Simulation summary

formula & symmetry & system & functional & remark & top zone-centre optical mode [cm^-1] & lab value \\
\hline
NbSi2 (niobium disilicide) & Cmcm & - & HSEsol & without LO-TO splitting & 454 & - \\
ordered Ga0.25Al0.75P0.5As0.5 & Amm2 & at 2 GPa & r²SCAN & without LO-TO splitting & 437 & - \\
Y4S4TeSe & C2/m & - & HSE06 & without LO-TO splitting & 321 & - \\
ordered Hg0.5Cd0.5C2N2S2 & I-4 & -3% uniaxial strain along [100] & r²SCAN & without LO-TO splitting & 2205 & unstrained Hg0.5Cd0.5C2N2S2 (I-4): highest zone-centre phonon = 2120 cm⁻¹ (FTIR absorption) \\
CoPt3 & C2/m & +3.6% biaxial strain in the (001) plane, other dimensions held & MEAM (force field) & without LO-TO splitting & 166 & - \\
FeCo2Rh & I-4m2 & at 4 GPa & SevenNet-l3i5 (machine-learned potential) & without LO-TO splitting & 269 & - \\
SrZrCo2 & P4/mmm & - & MACE-MPA-0 (machine-learned potential) & without LO-TO splitting & 167 & - \\
MgYCu4 & F-43m & on the lattice of MgYCo4 & r²SCAN & without LO-TO splitting & 296 & - \\